Simulation summary

We ran DFT-PBE on LiMoN₂ in R3m (+2% biaxial strain in the (10-10) plane) and found that its lattice parameter along the a axis is 2.899 angstrom, its unit cell dimension c is 16.33 angstrom, its theoretical density is 5.415 g/cm^3, its mean nearest-neighbor separation is 2.094 angstrom, its min. N–1NN distance is 2.072 angstrom and its maximum distance from N to its first-shell neighbors is 2.451 angstrom. As measured, unstrained LiMoN2 (R3m) has a = 2.867, c = 15.801 Å (powder, neutron diffraction).
We ran DFT (LDA) on CO₂ in P6₂22 (at 12 GPa) and found that its average electron effective mass is 0.76 mₑ.
When ScAlN2 in P4/mmm (+2.4% biaxial strain in the (100) plane) is calculated with DFT-PBEsol, the unit cell dimension c is 4.418 angstrom, the theoretical density is 4.013 g/cm^3, the mean nearest-neighbor separation is 2.164 angstrom, the min. Al–1NN distance is 2.164 angstrom, the maximum distance from Al to its first-shell neighbors is 2.209 angstrom and the lattice strain perpendicular to the (100) planes is -0.875 %.
When half-Heusler MgAuSn in F4̄3m is calculated with DFT-r2SCAN, the average volume per atom is 22.2 Å³/atom. Experimentally, MgAuSn (F-43m) has a volume of 21.95 Å³/atom (diffraction).
We ran PBE+U on ilmenite-type MnNiO₃ (-1.6% biaxial strain in the (11-20) plane) and found that its total magnetic moment per atom is 0.20 μB per atom. In the lab, unstrained MnNiO3 (R-3) shows a saturation moment per atom of 0.152 μB (0 K).
When Sr2VSnS6 in P-3m1 (at 4.5 GPa) is calculated with DFT-PBEsol, the lattice parameter along the a axis is 6.420 angstrom, the unit cell dimension c is 5.663 angstrom, the theoretical density is 4.414 g/cm^3, the mean nearest-neighbor separation is 2.564 angstrom, the min. Sr–1NN distance is 3.214 angstrom and the maximum distance from Sr to its first-shell neighbors is 3.290 angstrom.
We ran DFT-PBEsol on HfSi₃C₄ in R3m and found that its frequency of the lowest Γ-point optical mode (negative values denote imaginary frequencies) is 46.61 cm⁻¹.
When VMoS2Se2 in P-6m2 (+2.4% biaxial strain in the (0001) plane) is calculated with DFT-PBE, the total magnetic moment per atom is 0.16 μB per atom.
We ran DFT-PBEsol on SnSiC2 in R3m and found that its average electron effective mass is 0.31 mₑ.
When MgZnGe₂O₆ in R3 (on the lattice of MgZnSn2O6) is calculated with HSE03, the calculated energy band gap is 2.97 eV.
We ran DFT-PBEsol on MgCdTe₂ in R3m and found that its structural energy difference relative to the Cm form is -2.65 meV per atom.
We ran revPBE on SiPb in P6₃/mmc and found that its density of states within about 0.2 eV of the Fermi energy is 0.561 states/eV per atom.
We ran PBE+D3(BJ) on SbTaAs₂I₂ in P6̄m2 and found that its density of states within about 0.2 eV of the Fermi energy is 0.747 states/eV per atom.
We ran DFT-PBEsol on PtHgIn in P3m1 (P3m1 order with 33% unlike pairs) and found that its average volume per atom is 21.7 Å³/atom.
When CsAgF₂ in P4/mmm is calculated with revPBE, the hole effective mass mh* harmonically averaged over directions is 1.804 mₑ.
We ran GFN1-xTB (tight binding) on Al4P3As in Amm2 (-1.2% biaxial strain in the (001) plane) and found that its E_strain is 1.937 meV per atom and its half-trace of the in-plane stress tensor (compression negative) is -1.220 GPa.
We ran AM05 on InGa₂AlO₆ in R3 and found that its average electron effective mass is 0.24 mₑ.
We ran DFT-PBE on Zn2TiMnO6 in P4/mmm (on the lattice of Cd2TiMnO6) and found that its largest atomic spin magnetic moment is 2.646 Bohr magnetons.
When hexagonal Gd₂O₃ is calculated with DFT-PBEsol (remark: doubtful), the average electron effective mass is 3.09 mₑ.
We ran LAK on cubic GdNiSb and found that its largest atomic spin magnetic moment is 6.812 Bohr magnetons.
When Ti₂NbN₃ in Pmmn is calculated with DFT-PBEsol, the density of states within about 0.4 eV of the Fermi energy is 0.428 states/eV per atom and the total-energy difference E − E(ordered Pmmm) is -3.561 meV per atom.
When bcc Au is calculated with PBE+SOC, the density of states within about 0.2 eV of the Fermi energy is 0.301 states/eV per atom and the average Fermi velocity is 13.24 10⁵ m/s.
When VCuI₂F in C2/m is calculated with DFT-PBEsol, the lattice parameter along the a axis is 7.942 angstrom, the b lattice parameter is 7.521 angstrom, the unit cell dimension c is 7.671 angstrom, the theoretical density is 5.741 g/cm^3, the mean nearest-neighbor separation is 2.404 angstrom and the conventional unit cell angle β is 102.1 deg.
We ran PET-OMat-S (machine-learned potential) on Fe3O4 in I41md (remark: doubtful) and found that its average volume per atom is 11.4 Å³/atom. Measurements on Fe3O4 (Fd-3m) find a volume of 10.49 Å³/atom (diffraction).
We ran DFT-PBE on Sr₈V₃Rh₂ in P4̄m2 and found that its largest atomic spin magnetic moment is 3.150 Bohr magnetons.
When Mg₅Se₄Te in I4̄m2 is calculated with DFT-PBEsol, the average electron effective mass is 0.19 mₑ.
We ran PET-OMAD-S (machine-learned potential) on CaPb₃S₂Se₂ in R3̄m (remark: without LO-TO splitting) and found that its highest optical phonon frequency at Γ is 229 cm⁻¹.
When a 2D sheet of GeBrI (+1% biaxial strain in its plane) is calculated with DFT-PBE, the calculated energy band gap is 2.25 eV.
We ran MACE-MPA-0 (machine-learned potential) on TiCo₆Ge₆ in P6/mmm (-2% biaxial strain in the (11-20) plane) and found that its average volume per atom is 12.8 Å³/atom.
When CaBe2Ge2-type LaNi₂As₂ (-3.6% biaxial strain in the (001) plane) is calculated with WC, the calculated energy band gap is 0.00 eV.
When a sheet of CdMnCl4 is calculated with DFT-r2SCAN, the VBM depth below vacuum is 6.76 eV.
We ran DFT-r2SCAN on Ta3Mo4 in C2/m and found that its ⟨d⟩ from the Ta site to its 14 NNs is 2.972 angstrom.